Simulation summary

chromium trifluoride in Imma, #74 was studied in DFT-HSE06, where its calculated energy band gap equals 5.12 eV. Within DFT-r2SCAN, La2HgSb4 in P-4m2 is found to have a calculated energy band gap of 0.00 eV. Within r2SCAN+rVV10, Rb2CoO3 in C2/m is found to have a calculated energy band gap of 1.29 eV. LuYCl6 in Fm-3m was studied in r2SCAN0, where its calculated energy band gap equals 6.59 eV. BaCd2MnTe4 in P3121 was studied in r2SCAN+rVV10, where its calculated energy band gap equals 1.44 eV. Ca4P2Te in R-3m was studied in DFT-HSE06, where its calculated energy band gap equals 2.15 eV. gamma-silver(I) tungstate in Fd-3m, #227 was studied in DFT-HSE06, where its calculated energy band gap equals 3.31 eV. Experimentally, it has a band gap of 3.21 eV (powder, diffuse reflectance). Within DFT-HSE06, LiOH·H2O in Cm, #8 is found to have a calculated energy band gap of 6.57 eV. Within DFT-HSE06, HgS3Se3 in P-1, #2 is found to have a calculated energy band gap of 1.67 eV. Within DFT-HSE06, Ac2Na3O12Ta3 in R-3, #148 is found to have a calculated energy band gap of 4.69 eV. Within DFT-r2SCAN, Ca2MgMn2O2P2 in I4/mmm, #139 is found to have a calculated energy band gap of 0.79 eV. Cs3F5Sn in I4cm, #108 was studied in DFT-HSE06, where its calculated energy band gap equals 4.81 eV. Within DFT-HSE06, ZrCuSiAs in P4/nmm is found to have a calculated energy band gap of 0.00 eV. Within r2SCAN+U, Ti2VO6 in I41/amd is found to have a calculated energy band gap of 0.00 eV. Within DFT-PBE, EuMg in Pm-3m, #221 is found to have a calculated energy band gap of 0.00 eV. Within DFT-HSE06, SnICl in Pnma is found to have a calculated energy band gap of 3.15 eV. Within DFT-HSE06, ReSiO4 in Cmcm is found to have a calculated energy band gap of 2.10 eV. Within DFT-r2SCAN, NaFeO2 in Fd-3m is found to have a calculated energy band gap of 0.82 eV. Within r2SCAN+rVV10, Rb2Li3I5 in C2/m is found to have a calculated energy band gap of 4.59 eV. Within DFT-HSE06, BiKLi2 in Fm-3m, #225 is found to have a calculated energy band gap of 1.20 eV. Na2BaCu2As2 in Pm was studied in DFT-HSE06, where its calculated energy band gap equals 1.20 eV. marshite (copper iodide) was studied in HSE06+D3, where its calculated energy band gap equals 2.74 eV. Experimentally, CuI (F-43m) has a band gap of 2.95 eV (298 K). cadmium oxalate in I4_1/amd, #141 was studied in DFT-HSE06, where its calculated energy band gap equals 6.38 eV. Within DFT-HSE06, rhombohedral Ba2BiO6Sb is found to have a calculated energy band gap of 2.92 eV.